BaMgAg2In2 [P-3m1]
functional: DFT (PBEsol)
density of states within about 0.2 eV of the Fermi level: 0.518 states/eV per atom
Drude plasma energy (mean over directions): 4.644 eV
Drude plasma energy (in the basal plane): 5.458 eV
Drude plasma energy (along c): 2.261 eV
resistivity times mean free path, ρλ (mean over directions): 16.06 10⁻¹⁶ Ω m²
resistivity times mean free path, ρλ (in the basal plane): 12.04 10⁻¹⁶ Ω m²

Sr2Mn2OTe2F2 [I4/mmm], -0.5% uniaxial strain along [110]
functional: HSE06 hybrid DFT
remark: without LO-TO splitting
top optical phonon: 367 cm⁻¹

Al$_{2}$NP [P3m1, No. 156]
functional: r2SCAN meta-GGA
volume: 15 Å³ per atom

Y$_{2}$AgSn [Fm$\bar{3}$m, No. 225]
functional: vdW-DF-cx
calculated band gap: 0.0 eV

Cs2NiO2 [I4/mmm]
functional: PBEsol+U
largest spin moment on one atom: 1.450 μB

LiRbNa2Se2 [P4mm]
functional: r2SCAN meta-GGA
calculated smallest direct gap: 2.314 eV

La$_{3}$AlO [Pm$\bar{3}$m, No. 221]
functional: r2SCAN meta-GGA
highest zone-centre vibration of the computed cell: 352.1 cm⁻¹
Poisson's ratio (Hill average): 0.258
longitudinal speed of sound in a polycrystal: 4.583 km/s
transverse speed of sound in a polycrystal: 2.616 km/s
elastic Debye temperature: 294.1 K

AuLi [P213]
functional: r2SCAN meta-GGA
electron-phonon coupling constant λ: 0.390
electrons' mean free path at 300 K: 9.112 nm

KRhS$_{2}$ [R$\bar{3}$m, No. 166]
functional: PET-MAD-S 1.6 (machine-learned potential)
shear modulus (Hill average): 44.73 GPa
Young's modulus (Hill average): 111.2 GPa
elastic constant C11: 147.9 GPa
elastic constant C12: 44.73 GPa
elastic constant C13: 40.62 GPa
elastic constant C33: 107.9 GPa

KIrS$_{2}$ [R3m, No. 160], +1.5% strain applied along the [0001] axis
functional: MS0
calculated band gap: 1.6 eV

LaIrRh [Imma, No. 74]
functional: MACE-MPA-0 (machine-learned potential)
lowest optical phonon at the zone centre (negative if imaginary): 73.31 cm⁻¹

TiIrBi [F-43m]
functional: DFT-LDA
bulk modulus: 161 GPa

ScNbB$_{2}$ [Amm2, No. 38]
functional: r2SCAN meta-GGA
density of states within about 0.2 eV of the Fermi level: 0.532 states/eV per atom
mean Fermi velocity: 3.646 10⁵ m/s
Drude plasma energy (mean over directions): 4.306 eV
resistivity times mean free path, ρλ (mean over directions): 11.98 10⁻¹⁶ Ω m²

Cd5S4Te [R3m]
functional: DFT (PBEsol)
lowest optical phonon at the zone centre (negative if imaginary): 22.02 cm⁻¹

Al$_{3}$BP$_{3}$As [Pmm2, No. 25], -0.5% (001) biaxial strain
functional: HSE06 hybrid DFT
calculated band gap: 1.3 eV

MoNi4 [I4/m], +3% biaxial strain in the (001) plane
functional: DFT-LDA
volume: 11 Å³ per atom
lab value: unstrained MoNi4 (I4/m): volume = 11.66 Å³/atom (diffraction)